Calculated properties

## CdP4 [P21/c, no. 14]
r2SCAN+rVV10 results
energy of formation: -0.1 eV per atom

## 2H-MoTe2, spin polarization neglected
r2SCAN+rVV10 results
volume: 26 Å³ per atom
experiment: MoTe2 (P63/mmc): volume = 24.96 Å³/atom (diffraction)

## CrF3 [R-3c, no. 167]
r2SCAN+rVV10 results
shear modulus: 49 GPa
Young's modulus: 111 GPa

## Cd2Ti3O8 [P63mc, no. 186], (11-20) surface plane
r2SCAN meta-GGA results
ionization potential: 7.1 eV

## Ba6Ru3O12Cl2 [P-3m1, no. 164], (11-20) surface plane
r2SCAN meta-GGA results
surface energy: 0.7 J/m²

## Pt4SeS3 [P-4m2, no. 115]
HSE06 hybrid DFT results
computed band gap: 1.6 eV

## spinel ZnGa2O4 [Fd-3m, no. 227], (311) surface plane
DFT (PBEsol) results
remark: may be polar
surface energy: 1.4 J/m²

## Sr5Ge2N6 [C2/c, no. 15], V_N^0
r2SCAN meta-GGA results
change of the net moment by a vacancy: 1 μB

## Tl2CdSiTe4 [I-42m, no. 121]
r2SCAN+rVV10 results
density: 6.99 g/cm³
energy above competing phases: -20 meV/atom
cohesive energy: 2.96 eV/atom
experiment: density = 7.075 g/cm³ (tetragonal, X-ray density)

## Pd8Ga2P [C2/m, no. 12], (201) surface plane
r2SCAN meta-GGA results
remark: on (201), next to Pd
barrier to splitting adsorbed H2O in r2SCAN: 1.18 eV
barrier to splitting gaseous H2O in r2SCAN: 0.65 eV
energy of H2O's fragments side by side in r2SCAN: 0.22 eV
transition-state energy for splitting H2O in r2SCAN: 0.655 eV

## orthorhombic CaZrO3 [Pnma, no. 62]
HSE06 hybrid DFT results
computed least direct gap: 5.64 eV
computed band gap with spin-orbit coupling: 5.63 eV

## Be7HgSi8As4P12 [P1, no. 1], carriers: electrons
HSE06 with spin-orbit coupling where it matters, over all directions results
mean electron mass: 0.44 electron masses

## Sc5Pt3 [P63/mcm], (10-12) surface
r2SCAN meta-GGA results
work function: 3.5 eV

## Ta5Al3C [P63/mcm, no. 193]
r2SCAN meta-GGA results
volume: 15 Å³ per atom

## BaSrAu2Bi2 [P-3m1, no. 164], (01-11) surface plane
r2SCAN+rVV10 results
work function: 2.8 eV

## SrCu2Ga3 [P6/mmm, no. 191]
r2SCAN+rVV10 results
shear modulus: 53 GPa
Young's modulus: 132 GPa

## Ag2SiP2 [I-42d]
HSE06 hybrid DFT results
net moment: 0.0 μB per atom

## Zr2Ga3 [Fdd2, no. 43], (151) surface plane
r2SCAN+rVV10 results
surface energy: 1.9 J/m²

## Cu4SnGe [Cmcm]
r2SCAN meta-GGA results
net moment: 0.0 μB per atom

## Y4GaGe3 [Pmm2, no. 25]
r2SCAN meta-GGA results
shear modulus: 60 GPa
Young's modulus: 144 GPa

## In3Te2Se2 [R-3m, no. 166]
r2SCAN+rVV10 results
shear modulus: 17 GPa
Young's modulus: 43 GPa

## Dy3TaO7 [C2221], (011) surface
r2SCAN meta-GGA results
remark: 4f levels left out
semilocal electron affinity: 2.50 eV
semilocal ionisation energy: 6.52 eV

## CsK3Li12Si4O16 [I4/m]
r2SCAN meta-GGA results
shear modulus: 41.4 GPa
Young's modulus: 104 GPa

## Mg2SeS [P-4m2]
G0W0 with spin-orbit coupling results
computed band gap: 4.8 eV

## Ba5Co5O14 [P-3m1], (10-10) surface
RPBE results
adsorption energy of O by RPBE: 1.80 eV

## Sc4AsSe4 [I4/m, no. 87], (001) surface plane
r2SCAN meta-GGA results
adsorption energy of whole NH3 in r2SCAN: -1.09 eV

## In2Si2O7 [C2/m, no. 12]
r2SCAN+rVV10, averaged at 300 K results
mean hole mass: 5.39 mₑ

## LaCuZnP2 [P3m1, no. 156]
HSE06 hybrid DFT results
computed least direct gap: 1.34 eV
computed band gap with spin-orbit coupling: 0.48 eV

## Hf2ZrAs [P42/n, no. 86]
r2SCAN meta-GGA results
net moment: 0.0 μB per atom

## Pd5GaAl2 [Cmmm, no. 65]
r2SCAN meta-GGA results
density: 9.46 g/cm³
energy above competing phases: 23 meV/atom
cohesive energy: 4.58 eV/atom
states at Fermi level: 0.34 per eV per atom

## La2MgNi2 [P4/mbm, no. 127], (100) surface plane, spin polarization neglected
r2SCAN meta-GGA results
remark: perhaps lowered by a distortion
surface energy: 1.0 J/m²

## BaPd2Zn2 [Fddd, no. 70]
r2SCAN meta-GGA results
computed band gap: 0.0 eV